formula & symmetry & case & lab value & functional & remark & result \\
\hline
GaMgPdRh & F$\bar{4}$3m, No. 216 & neutral missing Rh atom, 32-atom cell & - & r2SCAN+D3(BJ) & - & density of states within about 0.4 eV of the Fermi level 0.351 states/eV per atom \\
VPt2Se4Te2 & C2/m & - & - & optB88-vdW & - & density of states within about 0.4 eV of the Fermi level 0.529 states/eV per atom; spin polarisation near the Fermi level 51.32 %; largest spin moment on one atom 1.792 μB \\
TiHf4NbC6 & P3m1 & neutral Nb-on-Ti antisite, 48-atom cell & - & HSE06 & - & density of states within about 0.4 eV of the Fermi level 0.150 states/eV per atom \\
AlCo$_4$La & P$\bar{6}$m2, No. 187 & Sr substitutional on La, 1 in 6 & - & HSE06 & doubtful: the cell isn't fully relaxed & density of states within about 0.4 eV of the Fermi level 0.414 states/eV per atom; spin polarisation near the Fermi level -7.51 %; net spin moment of the cell 41.13 μB; largest spin moment on one atom 2.028 μB \\
B$_6$C & R$\bar{3}$m, No. 166 & Ga substitutional on C, 1 in 8 & - & r2SCAN+D3(BJ)-ATM & - & density of states within about 0.4 eV of the Fermi level 0.067 states/eV per atom \\
CuSbTe & P2$_1$3, No. 198 & Br substitutional on Te, 1 in 8 & - & r2SCAN & - & density of states within about 0.4 eV of the Fermi level 0.518 states/eV per atom \\
AlCr$_4$V & F$\bar{4}$3m, No. 216 & - & - & MS0 & - & density of states within about 0.4 eV of the Fermi level 0.559 states/eV per atom \\
FeNb$_2$ & I4/mmm, No. 139 & neutral missing Fe atom, 27-atom cell & - & HSE06 & - & density of states within about 0.4 eV of the Fermi level 0.541 states/eV per atom; spin polarisation near the Fermi level 11.22 %; net spin moment of the cell 6.63 μB; largest spin moment on one atom 2.559 μB \\
Nb3AsTe3 & P63/m & Ge substituting for As, 1 in 6 & - & HSE06 & - & density of states within about 0.4 eV of the Fermi level 0.279 states/eV per atom \\
A15 Nb3Si & Pm-3n & Ta substituting for Nb, 1 in 24 & - & HSE06 & doubtful: the cell isn't fully relaxed & density of states within about 0.4 eV of the Fermi level 0.855 states/eV per atom \\
Al$_4$Au$_7$Hf$_4$Pt & Imm2, No. 44 & middle pair & - & HSE06 & - & density of states within about 0.4 eV of the Fermi level 0.225 states/eV per atom \\
Pd$_5$SeZn & P4/mmm, No. 123 & S substitutional on Se, 1 in 4 & - & r2SCAN & - & density of states within about 0.4 eV of the Fermi level 0.335 states/eV per atom \\
In$_4$MgMnSe$_8$ & R3m, No. 160 & P substitutional on Se (next to 4 In), 1 in 16 & - & r2SCAN & not the ground state & density of states within about 0.4 eV of the Fermi level 0.162 states/eV per atom; spin polarisation near the Fermi level 86.15 %; net spin moment of the cell 8.997 μB; largest spin moment on one atom 4.339 μB \\
AuPd$_{14}$Zr & P4/mmm, No. 123 & neutral missing Pd atom (site 5 of 5), 32-atom cell & - & HSE06 & - & density of states within about 0.4 eV of the Fermi level 0.765 states/eV per atom \\
tetragonal rutile O$_2$V & - & Se substitutional on O, 25% Se & - & LAK & - & density of states within about 0.4 eV of the Fermi level 0.413 states/eV per atom; spin polarisation near the Fermi level 77.91 %; net spin moment of the cell 2.086 μB; largest spin moment on one atom 1.308 μB \\
Mn$_{3}$SnC & Pm$\bar{3}$m & germanium incorporated on the carbon sublattice, 1 in 8 & - & PBEsol & - & density of states within about 0.4 eV of the Fermi level 0.865 states/eV per atom; spin polarisation near the Fermi level -23.20 %; largest spin moment on one atom 1.198 μB \\
Hf$_6$RhSn$_2$ & P$\bar{6}$2m, No. 189 & - & - & MS0 & - & density of states within about 0.4 eV of the Fermi level 0.812 states/eV per atom \\
C$_4$HfN$_4$Ti$_7$ & R3m, No. 160 & Fe substitutional on Ti (site 4 of 7), 14.3% Fe & - & r2SCAN+rVV10 & - & density of states within about 0.4 eV of the Fermi level 0.330 states/eV per atom; spin polarisation near the Fermi level -21.65 %; net spin moment of the cell 1.021 μB; largest spin moment on one atom 1.135 μB \\
CuGaCr4S8 & F-43m & - & ordered moment 2.47 μB (for Cr, 2 K, powder neutron diffraction) & PBEsol & not the ground state; doubtful: the moment doesn't fit the electron count, so bands are partly filled on this k-mesh & density of states within about 0.4 eV of the Fermi level 0.272 states/eV per atom; spin polarisation near the Fermi level 75.02 %; largest spin moment on one atom 2.700 μB \\
Nb2Cr3Al & R-3m & Sn substituting for Al, 1 in 4 & - & LDA & - & density of states within about 0.4 eV of the Fermi level 0.698 states/eV per atom \\
Al$_3$CuNiPt$_3$ & R3, No. 146 & neutral missing Al atom, 32-atom cell & - & SG4 & - & density of states within about 0.4 eV of the Fermi level 0.414 states/eV per atom \\
Ir$_2$VW & P4/mmm, No. 123 & - & - & HSE06 & - & density of states within about 0.4 eV of the Fermi level 0.582 states/eV per atom \\
MoNbS$_3$Se & P1, No. 1 & - & - & GFN1-xTB (tight binding) & - & density of states within about 0.4 eV of the Fermi level 0.645 states/eV per atom \\
In3GaSe4 & Pm-3m & - & - & HISS & - & density of states within about 0.4 eV of the Fermi level 0.339 states/eV per atom; highest zone-centre vibration of the computed cell 143.7 cm⁻¹ \\